## tapiolite-(Mn) (manganese(II) tantalate)
PBE+U results
largest atom-resolved magnetic moment: 4.23 μB
μ_0M_s: 0.00 T
energy by which FM order is favored over the best competing order: -4 meV per magnetic atom

## monoclinic SnAs2O7 (C2)
r²SCANh results
calculated minimum vertical gap between the valence and conduction bands: 4.29 eV
calculated band gap including spin-orbit coupling: 4.29 eV
density: 4.77 g/cc
formation energy ΔEcp relative to the most competing phases: 21 meV/atom

## triclinic FeVO4·H2O (P-1)
r²SCAN+U results
calculated bandgap energy: 2.67 eV

## orthorhombic FeClF2 (C222_1)
r²SCAN+U results
max. AM spin splitting: 0.18 eV
mean altermagnetic band splitting: 0.036 eV
altermagnetic (AM) stabilisation energy ΔE = min(E_non-AM) − min(EAM): 28.6 meV per magnetic atom

## monoclinic LiSr3MgAs3 (Pm)
r2SCAN meta-GGA results
atomic volume: 27.3 Å^3/atom

## LaNiH7 (P63/mmc)
r2SCAN meta-GGA results
enthalpy of formation: -0.29 eV per atom

## monoclinic LiSrGaN2 (P2_1/c)
HSEsol results
calculated bandgap energy: 3.21 eV

## tetragonal LiPb2TcO5 (I4mm)
HSE06 hybrid DFT results
calculated minimum vertical gap between the valence and conduction bands: 2.46 eV

## tetragonal CsScF4 (P4/mbm)
HSE06 hybrid DFT results
calculated bandgap energy: 8.69 eV

## cubic Cs2KAsF6 (Fm-3m)
HSE06 hybrid DFT results
enthalpy of formation: -2.57 eV per atom

## cubic CsPaO3 (Fd-3m)
PBEsol, harmonic results
lowest zone-centre optic phonon wavenumber calculated with PBEsol (negative when imaginary): 17 cm⁻¹
ω_max(Γ) (PBEsol, no NAC): 713 cm⁻¹
lowest cell-doubling zone-boundary phonon frequency from PBEsol (imaginary frequencies given as negative): 16 cm⁻¹
most negative phonon frequency (PBEsol, 0 if no imaginary modes): 0 cm⁻¹
upper edge of the PBEsol phonon spectrum: 721 cm⁻¹
average phonon frequency (PBEsol): 241 cm⁻¹

## tetragonal NaTl3Se4 (I422)
DD-RSH-CAM with spin-orbit coupling results
calculated energy by which the lowest direct gap exceeds the band gap with the DD-RSH-CAM functional: 0.04 eV

## monoclinic CuHg2AsSe4 (Cm)
r²SCAN+rVV10 results
enthalpy of formation: -0.18 eV per atom

## rosiaite-type strontium metaantimonate
DFT (PBE) results
enthalpy of formation: -1.86 eV per atom

## rhombohedral Co3Ti3SbTe3 (R3m), orbitals: Co Sb Te Ti
r²SCAN+rVV10 results
calculated smallest direct bandgap minus fundamental bandgap of an isolated layer: 0.34 eV
ionisation energy of a free-standing layer: 4.64 eV
vacuum level offset ΔE_vac between the two sides of an isolated layer: 0.58 eV
calculated band gap increase from bulk to freestanding monolayer: -0.03 eV
areal magnetization of an isolated monolayer: 0 μB per nm²

## tetragonal rhenium(VI) oxide (P4_2/mnm)
DFT (PBE) results
magnetic moment per atom: 0.00 μB per atom

## BC4N (P3m1)
HSE06 hybrid DFT results
calculated minimum vertical gap between the valence and conduction bands: 5.97 eV
density: 3.55 g/cc

## Yb2B3 (Cmcm), no spin
r2SCAN meta-GGA results
bulk modulus: 76 GPa

## tetragonal Co5Au (P4/nmm)
r2SCAN meta-GGA results
remark: the magnetic order is undecided
magnetic moment per atom: 1.61 μB per atom

## PbLuO2F (Pnma), compare: mixture
DFT (PBE) results
volume per atom (PBE): 17.15 Å^3/atom
PBE formation energy: -2.675 eV per atom

## tetragonal NaLaVO4 (I4mm)
r²SCAN+U results
density: 5.18 g/cc
formation energy ΔEcp relative to the most competing phases: 66 meV/atom

## monoclinic KSbSe2 (C2/c)
optB86b-vdW results
atomic volume: 32.2 Å^3/atom
lab value: KSbSe2 (P-1): volume = 30.48 Å³/atom (diffraction)

## cubic Sm2MgS4 (Fd-3m)
DFT (PBE) results
atomic volume: 26.3 Å^3/atom

## W2Br3Cl3 (Pmmn)
r²SCAN+U+rVV10 results
atomic volume: 27.6 Å^3/atom

## hexagonal Ti2CP (P6_3/mmc)
DFT (PBE) results
density: 4.56 g/cc
formation energy ΔEcp relative to the most competing phases: 4 meV/atom
cohesive energy of the solid: 6.49 eV per atom
D(EF): 0.68 per eV per atom

## tetragonal KInTe2 (I4/mcm)
r²SCAN, on the structure from r²SCAN+rVV10, of the electrons alone results
r2SCAN refractive index: 2.621
birefringence Δn (r2SCAN): 0.459

## GdPt4In (F-43m)
r2SCAN meta-GGA results
bulk modulus: 176 GPa

## orthorhombic rubidium polyphosphate (C222_1)
r2SCAN meta-GGA results
magnetic moment per atom: 0.00 μB per atom

## orthorhombic LiGaSi2N4 (Cmc2_1)
HSE06 hybrid DFT results
magnetic moment per atom: 0.00 μB per atom

## orthorhombic MnPt3O6 (Cmmm)
r²SCAN+U+rVV10 results
enthalpy of formation: -1.02 eV per atom

## cubic terbium monotelluride (Fm-3m)
r²SCAN+rVV10 results
density: 8.20 g/cc
formation energy ΔEcp relative to the most competing phases: 33 meV/atom
D(EF): 0.54 per eV per atom

## trigonal Li2MgPd2Ge (P3m1)
r2SCAN meta-GGA results
magnetic moment per atom: 0.00 μB per atom